Calculated properties

According to r²SCAN, AgPd3Te (P2_1/m) has an average volume per atom of 17.2 Å³/atom.
At the r2SCAN+rVV10 level, CoSnTi4 (P4/mcc) shows an average volume per atom of 16.9 Å³/atom.
At the r²SCAN level, BaTa2Se6 (C2/m) shows an average volume per atom of 31.0 Å³/atom.
As measured, GaLaO3 (R-3c) has a volume of 11.91 Å³/atom (diffraction). At the r²SCAN level, rhombohedral perovskite GaLaO3 shows an average volume per atom of 11.8 Å³/atom.
At the HSE level, Fe2InY2 (P2/m) shows an average volume per atom of 20.6 Å³/atom.
According to r²SCAN, GeMgO3Sn (Cm) has an average volume per atom of 15.8 Å³/atom.
At the MACE-MPA-0 (machine-learned potential) level, Au2InSb (Pmmn) shows an average volume per atom of 23.8 Å³/atom.
At the PET-MAD-S 1.6 (machine-learned potential) level, Fr2I4Sn (I4/mmm) shows an average volume per atom of 53.1 Å³/atom.
At the r²SCAN level, Sc3NiAl5 (P-62m) shows an average volume per atom of 17.6 Å³/atom.
According to r²SCAN, Ta3Mo3C5N (P2) has an average volume per atom of 10.8 Å³/atom.
At the PET-OMat-S (machine-learned potential) level, Ba3MgSb6Zn5 (P31m) shows an average volume per atom of 30.5 Å³/atom.
In the lab, LaZn4 (Cmcm) shows a volume of 20.01 Å³/atom (296 K, diffraction). At the r²SCAN level, LaZn4 (Cmcm) shows an average volume per atom of 19.3 Å³/atom.
According to GGA-PBEsol, Co4CuHg3S8 (R-3m) has an average volume per atom of 17.0 Å³/atom.
According to GGA-PBEsol, Ge2PbSiSn4 (Cm) has an average volume per atom of 30.4 Å³/atom.
According to GGA-PBEsol, AlCo2Cu2 (R-3m) has an average volume per atom of 11.2 Å³/atom.
According to r2SCAN+D3(BJ), HfS6SnTi (Cm) has an average volume per atom of 21.8 Å³/atom.
At the PET-OMat-S (machine-learned potential) level, AlInLa2Se4 (Pm) shows an average volume per atom of 26.0 Å³/atom.
According to PET-OMat-S (machine-learned potential), RuZnCd5 (Immm) has an average volume per atom of 20.3 Å³/atom.
Experiment gives PoSr (Fm-3m) a volume of 39.23 Å³/atom (diffraction). According to PET-MAD-S 1.6 (machine-learned potential), PoSr (Fm-3m) has an average volume per atom of 39.6 Å³/atom.
At the HSE12s level, CuNi2PtTi8 (I4/mmm) shows an average volume per atom of 15.0 Å³/atom.
At the PET-OMAD-S (machine-learned potential) level, MoNb2W2 (Fmm2) shows an average volume per atom of 16.3 Å³/atom.
At the r2SCAN+D3(BJ) level, TaTe3 (P21/m) shows an average volume per atom of 27.5 Å³/atom.
In experiments on MoP (P-6m2), the volume is 14.35 Å³/atom (diffraction). At the r²SCAN level, MoP (P-6m2) shows an average volume per atom of 14.4 Å³/atom.
According to r²SCAN, Ag2BaCaF2STe (Imm2) has an average volume per atom of 21.2 Å³/atom.